DFT results

tetragonal CrN (space group I4/mmm), biaxial ε_∥ = +1.2%, (001) plane by GGA-PBEsol → magnetic moment 0.00 μB/atom
NaCrSe2 (space group R-3m) by PW91 → magnetic moment 0.75 μB/atom [measured: saturation moment per atom = 0.75 μB (single crystal, in a saturating field, 2 K, SQUID magnetometry)]